YZnSn (Ima2, No. 46) by SevenNet-0 (machine-learned potential) (remark: doubtful: it relaxed to a cell whose proportions differ from the given one's by over 8%) => average volume per atom 23 Å³ per atom
PdSb (F-43m) by PET-OMat-S (machine-learned potential) => average volume per atom 27 Å³ per atom [lab value: PdSb (P63/mmc): volume 20.10 Å³/atom (diffraction)]
Sr2GaNbO6 (P4/mmm) by MACE-MPA-0 (machine-learned potential) => average volume per atom 13 Å³ per atom
SrCaRu₂O₆ (Imm2, No. 44), +1.5% uniaxial strain along [100] by r2SCAN => average volume per atom 12 Å³ per atom